DFT results

Calculations on rock salt LaTe ((111)-plane biaxial strain: -4.5%) with MACE-MPA-0 (machine-learned potential) (remark: without LO-TO splitting) yield a highest Γ-point phonon frequency of 147 cm-1. Calculations on ordered CdS₀.₇₅Se₀.₂₅ in P4̄3m with PBEsol (remark: without LO-TO splitting) yield a highest Γ-point phonon frequency of 277 cm-1. Calculations on zinc blende CdTe in F4̄3m ((001)-plane biaxial strain: +2%) with LDA (remark: without LO-TO splitting) yield a highest Γ-point phonon frequency of 146 cm-1. As measured, unstrained CdTe (F-43m) has a highest zone-centre phonon of 141 cm⁻¹ (Raman scattering). With MACE-MPA-0 (machine-learned potential), we obtain for RbN₂ in I4/mmm (remark: without LO-TO splitting) a highest Γ-point phonon frequency of 1961 cm-1. With PBEsol, we obtain for WZ InP (remark: without LO-TO splitting) a highest Γ-point phonon frequency of 326 cm-1. In experiments on InP (zinc blende, F-43m), the highest zone-centre phonon is 302 cm⁻¹ (confocal micro-Raman). With PBEsol, we obtain for Cu2O in Pn-3m (remark: without LO-TO splitting) a highest Γ-point phonon frequency of 654 cm-1. Measurements on it find a highest zone-centre phonon of 79 meV (Γ4- (Γ15-) mode). With r2SCAN, we obtain for AlB2-type TiB₂ in P6/mmm ((0001)-plane biaxial strain: +2%) (remark: without LO-TO splitting) a highest Γ-point phonon frequency of 807 cm-1. Calculations on ScYN₂ in P4̄m2 with PET-OMat-S+D3(BJ) (machine-learned potential) (remark: without LO-TO splitting) yield a highest Γ-point phonon frequency of 579 cm-1. With PBEsol, we obtain for rock salt MgSe in Fm3̄m (remark: without LO-TO splitting) a highest Γ-point phonon frequency of 190 cm-1. With LDA, we obtain for Ba₂PI in R3̄m (remark: without LO-TO splitting) a highest Γ-point phonon frequency of 211 cm-1. Calculations on HgPbO₂ in R3̄m (lattice parameters set to BaHgO₂ values) with PBEsol (remark: without LO-TO splitting) yield a highest Γ-point phonon frequency of 578 cm-1. With vdW-DF, we obtain for CaMo2As2 in I4/mmm (remark: without LO-TO splitting) a highest Γ-point phonon frequency of 255 cm-1.